tetragonal Sn (P4₂/ncm, #138) (spin polarisation off) was studied in r2SCAN+rVV10, where its atomic volume equals 35.7 A^3/atom. In experiments on Sn (I41/amd), the volume is 27.05 Å³/atom (diffraction).